First-principles data

Crystal & Space group & measured & Method & Calculated E$_{gap}$ [eV] \\
\hline
monoclinic Pt$_2$I$_3$Cl & P2$_1$/c, no. 14 & - & HSE06 & 2.20 \\
orthorhombic InSnO$_2$(BO$_3$) & Cmc2$_1$, no. 36 & - & HSE06 & 3.52 \\
orthorhombic Ba$_2$YGaTe$_5$ & Cmc2$_1$, no. 36 & band gap = 1.08 eV (powder, diffuse reflectance) & HSE06 & 1.09 \\
cubic thorium dioxide & - & band gap = 5.75 eV & HSE06 & 6.13 \\